Comparing methods with experiment: formation energy

C14 Laves phase NbFe2 (P63/mmc): calculated: LDA -0.172 eV/atom; r²SCAN -0.024 eV/atom; PBE0 0.023 eV/atom; PBEsol -0.183 eV/atom; HSE06 0.036 eV/atom | lab: -61.4 kJ/mol, or -0.212 eV/atom (formation enthalpy, C14); -61.505 kJ/mol, or -0.21249 eV/atom (formation enthalpy, 298 K)
chalcostibite CuSbS2: calculated: PBE0 -0.322 eV/atom; HSE06 -0.314 eV/atom; HSEsol -0.341 eV/atom; PBE -0.253 eV/atom; PBEsol -0.295 eV/atom | lab: -126.9 kJ/mol, or -0.3288 eV/atom (formation enthalpy, powder, 298 K, EMF with a Cu+ solid electrolyte)
Rb2SnCl6 (Fm-3m): calculated: MACE-MPA-0+D3(BJ) (machine-learned potential) -1.756 eV/atom; r2SCAN+rVV10 -1.834 eV/atom; LDA -1.714 eV/atom | lab: -1529 kJ/mol, or -1.761 eV/atom (formation enthalpy, single crystal, 298 K)
K2GeF6 (P-3m1): calculated: r2SCAN0 -3.07 eV/atom; LDA -2.972 eV/atom; PBEsol -2.782 eV/atom; r²SCAN -3.001 eV/atom; PBE -2.737 eV/atom | lab: -2603 kJ/mol, or -2.998 eV per atom (formation enthalpy, at 298 K, by solution calorimetry)
CeNi (Cmcm): calculated: HSE06 -0.302 eV/atom; OFR2 -0.26 eV/atom; r²SCAN -0.264 eV/atom; PBEsol -0.236 eV/atom; r2SCAN+rVV10 -0.232 eV/atom | lab: -60.6 kJ/mol, or -0.314 eV/atom (formation enthalpy, 298 K, high temperature calorimetry)
NaPb (I41/acd): calculated: r²SCAN -0.274 eV/atom | lab: -45.9 kJ/mol, or -0.238 eV/atom (formation enthalpy, 298 K); -11 kcal/mol, or -0.239 eV/atom (formation enthalpy, 298 K)
TbTe3 (Cmcm): calculated: r2SCAN+rVV10 -1.102 eV/atom; rev-vdW-DF2 -0.958 eV/atom | lab: -386.7 kJ/mol, or -1.002 eV/atom (formation enthalpy, powder, 298 K, EMF of concentration cells)
V2B3 (Cmcm): calculated: PBEsol -0.86 eV/atom; HSE06 -0.905 eV/atom; PBE -0.806 eV/atom; RPA@r2SCAN -0.776 eV/atom; r²SCAN -0.848 eV/atom | lab: -82.5 kcal/mol, or -0.716 eV/atom (formation enthalpy, 298 K); -345.18 kJ/mol, or -0.71551 eV/atom (formation enthalpy, 298 K)
W2B (I4/mcm): calculated: PBE -0.264 eV/atom; r2SCAN+SOC -0.26 eV/atom; r²SCAN -0.266 eV/atom; LDA -0.302 eV/atom; HSE06 -0.269 eV/atom | lab: -65.3 kJ/mol, or -0.226 eV/atom (formation enthalpy, tetragonal C16 CuAl2-type, 298 K); -87 kJ/mol, or -0.301 eV/atom (formation enthalpy, single crystal)
Na3As (P63/mmc): calculated: PBE -0.42 eV/atom; r2SCAN+rVV10 -0.544 eV/atom; r²SCAN -0.551 eV/atom; PBEsol -0.401 eV/atom; HSEsol -0.477 eV/atom | lab: -217.7 kJ/mol, or -0.5641 eV/atom (formation enthalpy); -205.02 kJ/mol, or -0.53122 eV/atom (formation enthalpy, single crystal, 298.15 K); -205 kJ/mol, or -0.531 eV/atom (formation enthalpy, single crystal, 298.15 K)
Cs2PuCl6 (P-3m1): calculated: PET-OMat-S (machine-learned potential) -2.148 eV/atom; r2SCAN+rVV10 -2.355 eV/atom; r2SCAN+U -2.258 eV/atom; r²SCAN -2.296 eV/atom; PBEsol -2.011 eV/atom | lab: -466.9 kcal/mol, or -2.25 eV/atom (formation enthalpy, 298 K, solution calorimetry); -1982 kJ/mol, or -2.282 eV/atom (formation enthalpy, 298.15 K, selected value of the NEA critical review)
cubic SmH2: calculated: PBEsol -0.644 eV/atom; MACE-MPA-0 (machine-learned potential) -0.735 eV/atom; r²SCAN -0.771 eV/atom | lab: -187.4 kJ/mol, or -0.6474 eV/atom (formation enthalpy, single crystal, 298 K)